Simulation summary

rhombohedral ordered Cd0.5Hg0.5S [No. 160], at 1.5 GPa / PET-OMat-S (machine-learned potential) (remark: without LO-TO splitting) / ω_max(Γ) 289 cm⁻¹
Ga4Al2As5P [Cm] / r2SCAN meta-GGA / directionally averaged hole effective mass (harmonic mean) 0.232 m_0 / maximum phonon frequency at Γ (simulation cell) 378.4 cm⁻¹ / enthalpy of mixing ΔH_mix from the Cmc21 end members Ga2AlP3 and Ga2AlAs3 6.667 meV per atom
MgZnCd2Te4 [Pm] / r2SCAN meta-GGA / directionally averaged hole effective mass (harmonic mean) 0.337 m_0 / maximum phonon frequency at Γ (simulation cell) 257.4 cm⁻¹ / enthalpy of mixing ΔH_mix from the Pmc21 end members MgCdTe2 and ZnCdTe2 5.288 meV per atom
tetragonal ordered Mg0.2Cd0.4Hg0.4Se [No. 119] / HSE06 hybrid DFT / theoretical smallest valence-to-conduction band gap at the same k-point 0.980 eV
CaInAuAl [Cmc21] / r2SCAN meta-GGA / room-temperature resistivity 16.0 μΩ-cm
cubic palladium diantimonide (PdSb2) [No. 225] / HSEsol / lowest zone-center optical phonon frequency (negative if imaginary) 112.9 cm⁻¹
Cs3H2F [Immm] / DFT (PBEsol) / directionally averaged hole effective mass (harmonic mean) 1.048 m_0 / arithmetic mean of the Voigt and Reuss shear moduli 8.57 GPa / VRH Young's modulus 21.32 GPa / Poisson's ratio (Hill) 0.243 / longitudinal sound speed in the polycrystalline material 2.505 km s⁻¹
orthorhombic CsRbPdS2 [No. 44] / MACE-MPA-0 (machine-learned potential) / volume 28.7 Å3/atom
orthorhombic YSeI [No. 59], -1% biaxial strain in the (001) plane / r2SCAN+D3(BJ) / theoretical band gap Eg 2.55 eV
rhombohedral RbAlSbH [No. 160] / PET-MAD-S 1.6 (machine-learned potential) / lowest zone-center optical phonon frequency (negative if imaginary) 71.20 cm⁻¹
trigonal Cd4Hg2SSe5 [No. 156] / rev-vdW-DF2 / theoretical band gap Eg 0.00 eV
orthorhombic B4PAsSb2 [No. 25] / HISS / volume 14.9 Å3/atom
rhombohedral cadmium cyanamide (CdCN2) [No. 166], +0.75% uniaxial strain along [11-20] / DFT (PBEsol) / ε(0) 12.2
triclinic ordered Mg0.2Cd0.2Hg0.6O [No. 1] / r2SCAN+rVV10 (remark: doubtful: the cell and its end members may not have kept one structure) / enthalpy of mixing ΔH_mix from the I-4 end members MgCd4O5 and MgHg4O5 -16.18 meV per atom
orthorhombic ordered Na0.5Li0.5Cl [No. 38] / r2SCAN meta-GGA / volumetric mass density 1.765 g/cm³ / mean distance to the closest neighbouring atom 2.602 Å / mean interatomic distance between lithium and its 5 nearest neighbouring atoms 2.640 Å / mean interatomic distance between sodium and its 5 nearest neighbouring atoms 2.640 Å
monoclinic BeIn2SnAs2P2 [No. 5], at 2 GPa / DFT (PBEsol) / volume 22.9 Å3/atom
tetragonal Ta2V2WCr [No. 99] / HSE06 hybrid DFT / average DOS within approximately ±0.4 eV of the Fermi level 0.851 states/eV per atom / enthalpy of mixing ΔH_mix from the P4/mmm end members Ta4WCr and V4WCr 17.25 meV per atom
hexagonal CdYZn4 [No. 191] / WC / average DOS within approximately ±0.2 eV of the Fermi level 0.463 states/eV per atom
tetragonal Cr2Sn [No. 139] / DFT (PBEsol) / theoretical band gap Eg 0.00 eV
CsCl-type ruthenium aluminide, -4.5% uniaxial strain along [111], other dimensions held / r2SCAN meta-GGA / room-temperature resistivity 6.1 μΩ-cm [measured: unstrained RuAl (Pm-3m): resistivity = 14.3 μΩ cm (polycrystal, 300 K, van der Pauw)]
tetragonal zinc tin phosphide (ZnSnP2) [No. 115], +1.6% biaxial strain in the (001) plane / DFT (PBEsol) (remark: without LO-TO splitting) / ω_max(Γ) 322 cm⁻¹
monoclinic MgHfF6 [No. 12], on the lattice of MgTiF6 / HSE06+BSE / ground-state direct-exciton binding energy 3.438 eV / lowest dipole-allowed exciton energy 7.325 eV / index of refraction at 589 nm (excitons included) 1.513
orthorhombic MgVO3 [No. 63], -3% uniaxial strain along [001] / PET-OMat-S+D3(BJ) (machine-learned potential) / energy relative to the unstrained structure 8.066 meV per atom / uniaxial tensile stress (negative in compression) -6.050 GPa
cubic MgYPdGa [No. 216] / r2SCAN+D3(BJ) / theoretical band gap Eg 0.00 eV